Simulation summary

- (11-20) LaRbCl<sub>4</sub> surface in R-3m, 7.6 Å thick film: PBE0@PBE (remark: doubtful) calculated smallest direct gap 8.381 eV
- platinum disulfide (PtS<sub>2</sub>) in P-3m1, isolated sheet, 3-layer slab: HSE03 calculated smallest direct gap 1.597 eV
- (10-10) Al<sub>3</sub>In<sub>3</sub>P<sub>3</sub>Sb<sub>2</sub>As surface in P31m, 12.6 Å thick film: r2SCAN calculated smallest direct gap 1.409 eV
- stishovite (silica), (100) facet, 14.7 Å thick film: AM05 calculated smallest direct gap 4.470 eV [measured: bulk SiO2 (P42/mnm): optical gap = 8.75 eV (single crystal, 290 K, optical absorption threshold)]
- (010) ordered Ge<sub>0.5</sub>Si<sub>0.5</sub>O<sub>2</sub> surface in P2<sub>1</sub>/c, 4.4 Å thick film: HSE06@PBE calculated smallest direct gap 4.826 eV
- alumina (Al<sub>2</sub>O<sub>3</sub>), thin (0001)-oriented layer, thickness ≈ 11 Å, In substituted for the outermost Al: PBE calculated smallest direct gap 2.064 eV
- (100) RuSeTe surface in Pmn2<sub>1</sub>, 9.9 Å thick film: HSE06 (remark: doubtful: the step to a band edge, which was taken from another method's bands, may not hold here) calculated smallest direct gap 0.894 eV
- CdI2-type tin diselenide, isolated sheet, 2-layer slab: PBEsol+D3(BJ) calculated smallest direct gap 0.875 eV [measured: bulk SnSe2 (CdI2 type, P-3m1): smallest direct gap = 1.62 eV (single crystal, 300 K, forbidden direct transitions, optical absorption edge)]
- (001) rock-salt silver chloride surface, 14.0 Å thick film: r2SCAN calculated smallest direct gap 2.753 eV [measured: bulk AgCl (Fm-3m): smallest direct gap = 5.15 eV (single crystal, direct transition at zone centre)]
- A-type Y2O3 in P-3m1, (11-20) surface, 5.5 Å film: LDA calculated smallest direct gap 2.324 eV [measured: bulk Y2O3 (Ia-3): band gap = 5.6 eV (approximate)]
- ordered Sb<sub>2</sub>Se<sub>1.5</sub>Te<sub>1.5</sub> in Pm, isolated sheet, layer number N = 1: HSE06@PBE calculated smallest direct gap 1.286 eV
- 1T-tin disulfide, isolated sheet, 3-layer slab: HSE06 calculated smallest direct gap 2.595 eV [measured: bulk SnS2 (CdI2 type (C6), P-3m1): smallest direct gap = 2.88 eV (direct transition, optical absorption)]
- monoclinic indium monoselenide, isolated sheet, 4-layer slab: PBE+D3(BJ) calculated smallest direct gap 1.369 eV [measured: bulk InSe (rhombohedral, R3m): smallest direct gap = 1.35 eV]
- MgZn4SeTe4 in Imm2, (100) surface, 4.4 Å film: PBE calculated smallest direct gap 1.887 eV
- O1-nickel dioxide in P-3m1, isolated sheet, 2-layer slab: PBE+D2 calculated smallest direct gap 1.175 eV
- BaSnF6(11-20) slab in R-3, 11.4-Å-thick slab: HSEsol calculated smallest direct gap 7.193 eV
- (11-20) ordered Ge<sub>0.75</sub>Si<sub>0.25</sub> surface in R3m, slab thickness 10.0 Å, H-passivated: HSE06@PBE calculated smallest direct gap 1.613 eV
- YSeH in P-6m2: PW91 calculated smallest direct gap 1.924 eV
- NaLaTe2 in R-3m: SCAN calculated smallest direct gap 2.507 eV
- (0001) Cd<sub>2</sub>SrAs<sub>2</sub> surface in P-3m1, 7.3 Å thick film: PBE+D3 calculated smallest direct gap 0.327 eV
- thortveitite (scandium disilicate) in C2/m, (110) facet, 5.0 Å thick film: LDA calculated smallest direct gap 3.697 eV
- (0001) trigonal tellurium surface, 5.9 Å thick film: HSEsol (remark: doubtful) calculated smallest direct gap 1.212 eV [measured: bulk Te (P3121): band gap = 0.33 eV (0 K)]
- (010) beta-pentalithium aluminate surface, 6.4 Å thick film: PBE0@PBE calculated smallest direct gap 5.283 eV
- (11-20) ordered In<sub>0.5</sub>Ga<sub>0.25</sub>Al<sub>0.25</sub>N surface in P3m1, 6.7 Å thick film: HSE06@PBE calculated smallest direct gap 1.891 eV